First-principles data

At the r2SCAN+D4 level, GeTe (space group #194) shows a volume of 26 Å³/atom. When GeTe (Fm-3m) is measured, the volume is 27.27 Å³/atom (diffraction).